First-principles data

SCAN gives Li2InSb (P4/mmm) (+2.4% biaxial strain in the (001) plane) (remark: doubtful: the k-mesh, or the interpolation on it, may be too coarse) a strain energy per atom of 3.366 meV atom⁻¹ and an average of the two in-plane principal stresses (tension taken as positive) of 1.432 GPa.
DFT-PBEsol predicts that monoclinic zinc metasilicate (Cm) (-1% (001) biaxial strain) has a d_max from Zn to its first coordination shell of 2.168 Å and an out-of-plane strain normal to (001) of 0.685 %.
PET-OMAD-S (machine-learned potential) gives rhombohedral Si3Sn (R3m) (-1.5% (0001) biaxial strain) a strain energy per atom of 4.754 meV atom⁻¹ and an average of the two in-plane principal stresses (tension taken as positive) of -2.241 GPa.
MACE-MPA-0 (machine-learned potential) predicts that hexagonal AlC2GaMn4 (P-6m2) has a bulk modulus K of 123 GPa.
DFT-PBEsol predicts that orthorhombic Si2TaTi3Zn2 (Fmm2) has an average volume per atom of 14.6 Å³ per atom.
DFT-PBE gives rhombohedral SSeZr (R3m) (constrained to the SnSSe lattice) (remark: doubtful: differences from other cells or methods may come from unequal k-meshes, smearings or other settings) a GH of 22.90 GPa, an isotropic Young's modulus in the Voigt–Reuss–Hill (VRH) scheme of 55.43 GPa, a C11 of 66.79 GPa, a C12 of 16.91 GPa, a C13 of 12.65 GPa and a C33 of 69.05 GPa.
SevenNet-0 (machine-learned potential) predicts that cubic Cs2I6LiSb (Fm-3m) (+0.75% (001) biaxial strain) (remark: without LO-TO splitting) has a highest phonon wavenumber at q = 0 (without LO–TO splitting) of 164 cm-1.
RPBE gives Co4HfVSi4 (Cmmm) (remark: doubtful) an average volume per atom of 13.4 Å³ per atom.
PET-MAD-S 1.6 (machine-learned potential) gives monoclinic divanadium hydride (C2/m) (-3% (001) biaxial strain) an average volume per atom of 9.3 Å³ per atom.
DFT-r2SCAN gives Cs2PbClF6 (Fm-3m) a density of electronic states g(E) within roughly 0.2 eV on either side of the Fermi level of 0.947 states/eV per atom.
PET-OMat-S (machine-learned potential) gives ZrN (Fm-3m) (on the lattice of NbN) a GH of 162.8 GPa, an isotropic Young's modulus in the Voigt–Reuss–Hill (VRH) scheme of 425.9 GPa, a C11 of 766.6 GPa, a C12 of 170.6 GPa, a C44 of 106.0 GPa and a ν (Hill average) of 0.308. Measurements on unstrained ZrN (Fm-3m) find a Young's modulus of 392 GPa (polycrystal, sound velocity), a C11 of 471 GPa (295 K, neutron scattering), a C12 of 88 GPa (295 K, neutron scattering) and a Poisson's ratio of 0.22 (sound velocity). Measurements on unstrained ZrN (cubic rocksalt, Fm-3m) find a shear modulus of 157 GPa. Measurements on unstrained ZrN (rock salt, Fm-3m) find a C44 of 138 GPa.
HSE06@PBE gives monoclinic HfS2Se6Zr3 (Pm) (+3% uniaxial strain parallel to [010]) a calculated band gap Eg of 1.03 eV.